Mg2CdHgSe4 (Cm) by PET-OMat-S (machine-learned potential) → formation energy -0.8 eV/atom
BeNaSb (P63/mmc) by r²SCAN → formation energy -0.3 eV/atom
SnBaO2 (Pmmn) by GGA-PBEsol → formation energy -2.0 eV/atom
ZnTa8 (I4/mmm) by PET-OMat-S (machine-learned potential) → formation energy 0.0 eV/atom
RhLaSi (P213) by rMS-RPBEl (remark: doubtful: it includes the strain energy of another functional's geometry) → formation energy -0.9 eV/atom
Pd3Co4 (P3m1) by AM05 (remark: doubtful: it includes the strain energy of another functional's geometry) → formation energy 0.1 eV/atom
MgPd8 (I4/mmm) by PET-OMat-S (machine-learned potential) → formation energy -0.2 eV/atom
rhombohedral In2O3 by GGA-PBEsol → formation energy -1.6 eV/atom [lab value: formation enthalpy = -925.92 kJ/mol, or -1.9193 eV/atom (α, 298 K)]
NiTeS (P3m1) by rVV10 → formation energy -0.3 eV/atom
CsCl-type LuCd (Pm-3m) by vdW-DF-cx (remark: doubtful: it includes the strain energy of another functional's geometry) → formation energy -0.3 eV/atom
LiCl (P63/mmc) by SCAN (remark: doubtful: it includes the strain energy of another functional's geometry) → formation energy -2.1 eV/atom [lab value: LiCl (Fm-3m): formation enthalpy = -405.4 kJ/mol (298 K)]
AmP (Fm-3m) by r²SCAN → formation energy -1.4 eV/atom
Bi2In3SbTe9 (Cm) by rVV10 → formation energy -0.2 eV/atom
SrRhO6At (P312) by SCAN (remark: doubtful: it includes the strain energy of another functional's geometry) → formation energy -1.4 eV/atom
Al2Si2S3O3 (P1) by HSE → formation energy -1.7 eV/atom
Li2NaCs2Br5 (C2/m) by WC (remark: doubtful: it includes the strain energy of another functional's geometry) → formation energy -1.8 eV/atom
Al2Ni3 (Fdd2) by r²SCAN+rVV10 → formation energy -0.5 eV/atom
AgSi2Bi2As (Cc) by GGA-PBEsol → formation energy 0.3 eV/atom
Cu3Pt (P63/mmc) by GGA-PBEsol → formation energy -0.1 eV/atom [lab value: Cu3Pt (Pm-3m): formation enthalpy = -43.19 kJ/mol (powder, direct synthesis calorimetry)]
Ga2Sn2Bi (I4/mmm) by MACE-MPA-0 (machine-learned potential) → formation energy 0.1 eV/atom
Mn2BaC2 (I4/mmm) by r²SCAN (remark: doubtful: it includes the strain energy of another functional's geometry) → formation energy -0.1 eV/atom
Sn2Ni4Sm (I4/mcm) by GGA-PBEsol → formation energy -0.4 eV/atom
MgSr2H6 (P-3m1) by WC (remark: doubtful: it includes the strain energy of another functional's geometry) → formation energy -0.6 eV/atom
L12 Ir3Ti (Pm-3m) by r²SCAN+SOC (remark: doubtful: it includes the strain energy of another functional's geometry) → formation energy -0.8 eV/atom
Cu4Ag2As2Se3S5 (Cm) by GGA-PBEsol → formation energy -0.2 eV/atom
Rh4NiZn (C2/m) by LDA (remark: doubtful: it includes the strain energy of another functional's geometry) → formation energy 0.0 eV/atom
TiZr4C5 (I4/mmm) by PET-OMat-S (machine-learned potential) → formation energy -0.9 eV/atom
Al5Ni3Ru2 (Cmmm) by HSE (remark: doubtful: it includes the strain energy of another functional's geometry) → formation energy -0.8 eV/atom
Al8Ru3FeTi4 (P-43m) by SCAN (remark: doubtful: it includes the strain energy of another functional's geometry) → formation energy -0.6 eV/atom
CuNi3 (Imm2) by HSE (remark: doubtful: it includes the strain energy of another functional's geometry) → formation energy 0.0 eV/atom
GeSeTe (Pmm2), two-dimensional (2D) nanosheet, 1 monolayer by rVV10 → formation energy 0.1 eV/atom
NbZnGa (P4/nmm) by optB86b-vdW (remark: doubtful: it includes the strain energy of another functional's geometry) → formation energy -0.2 eV/atom